How well do first-principles methods describe SmMgTl (P-62m)?

Volume. Calculations give 26.8 Å³/atom with DFT-PBE, 26.3 Å³/atom with DFT-r2SCAN and 25.94 Å³/atom with r²SCAN+rVV10. In the lab it is 25.92 Å³/atom (diffraction).